Relaxed structures from a DFT study of AlP (F-43m) with Cd on 1.56% of the Al sites (3.8×10²⁰ cm⁻³); periodic array of neutral dopants, at the undoped r2SCAN lattice

They can include metastable forms, forms that only their symmetry keeps from distorting, and reference structures, such as a clean host or a free molecule. Many lattices were held, and may come from another functional.

A doped cell (63 Al, 1 Cd and 64 P atoms, net moment 0.1 μB), relaxed in r2SCAN on the undoped crystal's lattice:
128
Lattice="0 10.9567 10.9567 10.9567 0 10.9567 10.9567 10.9567 0" pbc="T T T"
Cd 0 0 0
Al 2.753 2.753 0.009
Al 8.203 8.203 0.009
P 4.123 4.123 1.374
P 6.834 6.834 1.374
P 1.455 1.455 1.455
P 9.501 9.501 1.455
Al 2.753 0.009 2.753
Al 0.009 2.753 2.753
Al 10.948 8.203 2.753
Al 8.203 10.948 2.753
P 4.123 1.374 4.123
P 1.374 4.123 4.123
P 6.848 4.109 4.109
P 4.109 6.848 4.109
P 9.583 6.834 4.123
P 6.834 9.583 4.123
P 12.326 9.587 4.106
P 9.587 12.326 4.106
Al 5.478 5.478 5.478
Al 8.218 8.218 5.48
Al 13.694 8.219 5.477
Al 10.957 10.957 5.474
Al 8.219 13.694 5.477
Al 13.696 13.696 5.48
P 6.834 1.374 6.834
P 4.109 4.109 6.848
P 9.583 4.123 6.834
P 1.374 6.834 6.834
P 6.848 6.848 6.848
P 12.329 6.848 6.848
P 4.123 9.583 6.834
P 9.588 9.588 6.848
P 15.065 9.585 6.848
P 6.848 12.329 6.848
P 12.325 12.325 6.848
P 9.585 15.065 6.848
Al 8.203 0.009 8.203
Al 10.948 2.753 8.203
Al 8.218 5.48 8.218
Al 13.694 5.477 8.219
Al 0.009 8.203 8.203
Al 5.48 8.218 8.218
Al 10.957 8.217 8.217
Al 16.437 8.219 8.219
Al 2.753 10.948 8.203
Al 8.217 10.957 8.217
Al 13.696 10.957 8.217
Al 5.477 13.694 8.219
Al 10.957 13.696 8.217
Al 16.433 13.696 8.218
Al 8.219 16.437 8.219
Al 13.696 16.433 8.218
P 9.501 1.455 9.501
P 1.455 9.501 9.501
P 6.834 4.123 9.583
P 12.326 4.106 9.587
P 4.123 6.834 9.583
P 9.588 6.848 9.588
P 15.065 6.848 9.585
P 6.848 9.588 9.588
P 12.327 9.587 9.587
P 17.807 9.587 9.587
P 4.106 12.326 9.587
P 9.587 12.327 9.587
P 15.065 12.325 9.588
P 6.848 15.065 9.585
P 12.325 15.065 9.588
P 9.587 17.807 9.587
Al 8.203 2.753 10.948
Al 2.753 8.203 10.948
Al 10.957 5.474 10.957
Al 8.217 8.217 10.957
Al 13.696 8.217 10.957
Al 5.474 10.957 10.957
Al 10.957 10.957 10.957
Al 16.439 10.957 10.957
Al 8.217 13.696 10.957
Al 13.696 13.696 10.957
Al 10.957 16.439 10.957
Al 16.435 16.435 10.962
P 9.587 4.106 12.326
P 6.848 6.848 12.329
P 12.325 6.848 12.325
P 4.106 9.587 12.326
P 9.587 9.587 12.327
P 15.065 9.588 12.325
P 6.848 12.325 12.325
P 12.327 12.327 12.327
P 17.807 12.326 12.326
P 9.588 15.065 12.325
P 15.065 15.065 12.329
P 12.326 17.807 12.326
Al 8.219 5.477 13.694
Al 13.696 5.48 13.696
Al 5.477 8.219 13.694
Al 10.957 8.217 13.696
Al 16.433 8.218 13.696
Al 8.217 10.957 13.696
Al 13.696 10.957 13.696
Al 5.48 13.696 13.696
Al 10.957 13.696 13.696
Al 16.437 13.694 13.694
Al 8.218 16.433 13.696
Al 13.694 16.437 13.694
P 9.585 6.848 15.065
P 6.848 9.585 15.065
P 12.325 9.588 15.065
P 9.588 12.325 15.065
P 15.065 12.329 15.065
P 12.329 15.065 15.065
P 17.805 15.065 15.065
P 15.065 17.805 15.065
Al 8.219 8.219 16.437
Al 13.696 8.218 16.433
Al 10.957 10.957 16.439
Al 16.435 10.962 16.435
Al 8.218 13.696 16.433
Al 13.694 13.694 16.437
Al 10.962 16.435 16.435
Al 16.435 16.435 16.435
Al 21.908 16.435 16.435
Al 16.435 21.908 16.435
P 9.587 9.587 17.807
P 12.326 12.326 17.807
P 15.065 15.065 17.805
P 17.805 17.805 17.805
Al 16.435 16.435 21.908
